Simulation summary

## Bi₂InPd₄Sb [Imm2, no. 44]
PET-MAD-S 1.6 (machine-learned potential) results
K0: 92 GPa

## CsI₄MgRb [I4mm, no. 107]
HSE06 results
K0: 12 GPa

## In₃S₄ [Fd3̄m, no. 227]
PBEsol results
K0: 62 GPa

## Bi5SbS4Te5 [P3m1]
PET-OMat-S+D3(BJ) (machine-learned potential) results
K0: 39 GPa

## AgHfInS₃ [Cmcm, no. 63]
PET-OMat-S (machine-learned potential) results
K0: 47 GPa

## As₂TiZr [P3̄m1, no. 164]
PBEsol results
K0: 129 GPa

## H₁₂PbSnSr₂ [R3̄, no. 148]
LDA results
K0: 32 GPa

## NbPt₂ScSn₂ [Pmn2₁, no. 31]
r²SCAN results
K0: 144 GPa

## Al₂CoCuRu₂ [P4/mmm, no. 123]
PBEsol results
K0: 217 GPa

## Au₆Cu₂In [Immm, no. 71]
r²SCAN results
K0: 138 GPa

## PdTiZr [P4/nmm, no. 129]
PET-OMAD-S (machine-learned potential) results
remark: doubtful: it relaxed to a cell whose proportions differ from the given one's by over 8%
K0: 127 GPa

## MnTa₂W [Pmma, no. 51]
MACE-MPA-0 (machine-learned potential) results
K0: 291 GPa

## Co₂NiSi₂Ti [P2₁/m, no. 11]
PBEsol results
K0: 205 GPa

## Cr₃Ni₁₂Zn [P4/mmm, no. 123]
MACE-MPA-0 (machine-learned potential) results
K0: 193 GPa

## Co₃FeMo [P1, no. 1]
r²SCAN results
K0: 200 GPa

## Nb₃Ni₈Rh₄W [I4/mmm, no. 139]
MACE-MPA-0 (machine-learned potential) results
K0: 254 GPa

## LaNiSc₂ [P4/mmm, no. 123]
PBEsol results
K0: 60 GPa

## reidite (zirconium(IV) silicate)
MACE-MPA-0 (machine-learned potential) results
K0: 217 GPa
experiment: ZrSiO4 (I41/amd): bulk modulus 224.5 GPa (single crystal, isothermal)

## MoTaV [P4/nmm, no. 129]
PBEsol results
K0: 223 GPa

## NbCrMo4 [P2/m]
PET-OMat-S (machine-learned potential) results
K0: 230 GPa

## Ag₃CuIn [Pnma, no. 62]
PET-OMAD-S (machine-learned potential) results
K0: 102 GPa

## Al₆Ni₃Ti [Amm2, no. 38]
MEAM (force field) results
K0: 126 GPa

## Cr₃HfN₇Ti₃ [I4mm, no. 107]
PBEsol results
remark: not the ground state
K0: 273 GPa

## Ni₁₃Ti₃ [P6̄m2, no. 187]
PET-OMat-S (machine-learned potential) results
K0: 195 GPa

## Ge₂La₂Ni₃PtSi₂ [I2₁2₁2₁, no. 24]
SevenNet-0 (machine-learned potential) results
K0: 119 GPa

## Ba₂CaFeO₆ [Fm3̄m, no. 225]
PBEsol results
K0: 120 GPa

## Pb3STeSe [C2/m]
PBEsol results
K0: 51 GPa

## Ac₂AsLi₆P₃ [Cm, no. 8]
PBEsol results
K0: 55 GPa

## La₄RuZn₂ [C2/m, no. 12]
PET-OMAD-S (machine-learned potential) results
K0: 54 GPa

## Zr2TiAl3 [P63/mmc]
EAM (force field) results
K0: 105 GPa

## HfIrCuAl [F-43m]
PBEsol results
K0: 187 GPa

## SrIrSi [P213]
PBEsol results
K0: 90 GPa